La$_3$Al in No. 221 by r²SCAN => heat of formation -0.22 eV per atom
Hf$_{24}$ZrGe$_7$O$_{64}$ in No. 111 by r²SCAN => heat of formation -3.35 eV per atom
GaVO$_4$ (gallium vanadate) in No. 63 by r²SCAN+U => heat of formation -2.26 eV per atom
Cs2TaNiSe4 in C2/c by r²SCAN+rVV10 => heat of formation -1.11 eV per atom
CaBiO3 in P21/c by HSE => heat of formation -1.79 eV per atom
ZrSn in No. 225 by r²SCAN => heat of formation -0.42 eV per atom
RuRh$_{16}$Pt$_7$ in No. 8 by r²SCAN => heat of formation -0.02 eV per atom
NbTeSe in No. 156, no spin by r²SCAN+D4 => heat of formation -0.73 eV per atom
Li$_2$RhIn in No. 216 by r²SCAN => heat of formation -0.41 eV per atom
Ti3Se4 in P63/m by GGA-PBEsol => heat of formation -1.27 eV per atom
Hf$_3$InC$_2$ in No. 194 by r²SCAN => heat of formation -0.94 eV per atom
LuZr$_2$N$_3$ in No. 71 by r²SCAN => heat of formation -1.99 eV per atom
Mg$_2$SiO$_4$ (magnesium orthosilicate) in No. 227 by HSE => heat of formation -2.87 eV per atom [observed: formation enthalpy -512 kcal/mol (spinel, 298 K)]
fresnoite-type Rb$_2$V$_3$O$_8$ by r²SCAN+U+rVV10 => heat of formation -2.44 eV per atom
α-sodium monouranate by r²SCAN => heat of formation -2.82 eV per atom [observed: formation enthalpy -1890 kJ/mol, or -2.798 eV/atom (298.15 K, solution calorimetry)]
WRh$_2$ in No. 62 by r²SCAN => heat of formation -0.26 eV per atom
NaPt$_3$B in No. 191 by r²SCAN => heat of formation -0.51 eV per atom
L12 VIr$_3$ by r²SCAN => heat of formation -0.54 eV per atom
ordered Cd$_{0.75}$Zn$_{0.25}$O in No. 31 by r²SCAN+rVV10 => heat of formation -1.31 eV per atom
BaAu$_{11}$In in No. 12 by r²SCAN => heat of formation -0.25 eV per atom
Na$_2$Pt$_3$B in No. 212, no spin by r²SCAN => heat of formation -0.35 eV per atom
HfMo$_7$S$_{16}$ in No. 8 by r²SCAN+D4 => heat of formation -1.03 eV per atom
MnNi$_{15}$Al$_4$ in No. 123 by r²SCAN => heat of formation -0.38 eV per atom
SnTe$_3$ in No. 11 by optB86b-vdW => heat of formation -0.07 eV per atom
Ti2MnNiLa4O12 in P-1 by r²SCAN+U => heat of formation -3.32 eV per atom
Pb$_2$MnTeO$_6$ in No. 12 by r²SCAN+U => heat of formation -1.50 eV per atom
ZnAl$_2$Te$_4$ (zinc aluminum telluride) in No. 82 by HSE => heat of formation -0.61 eV per atom
CaCuIn$_3$ in No. 51 by r²SCAN+rVV10 => heat of formation -0.36 eV per atom
Li$_5$Ir$_3$ in No. 69 by r²SCAN => heat of formation -0.15 eV per atom
ordered In$_{1.5}$Ga$_{0.5}$O$_3$ in No. 206, no spin by r²SCAN => heat of formation -1.87 eV per atom
Na2BaMnV2O8 in P-3 by r²SCAN+U => heat of formation -2.57 eV per atom
Sc$_2$SbS in No. 62 by r²SCAN+rVV10 => heat of formation -1.65 eV per atom